Calculated properties

- YLiTe₂ [R3̄m, no. 166]: r2SCAN+rVV10 formation energy -1.5 eV per atom
- CsCl-type MgY: AM05 formation energy -0.1 eV per atom [experimental value: formation enthalpy = -25.2 kJ/mol, or -0.1306 eV/atom (powder)]
- Al₂GaP₂As [Cm, no. 8]: DFT-PBEsol formation energy -0.5 eV per atom
- TaVWC2 [R3m]: DFT-r2SCAN formation energy -0.4 eV per atom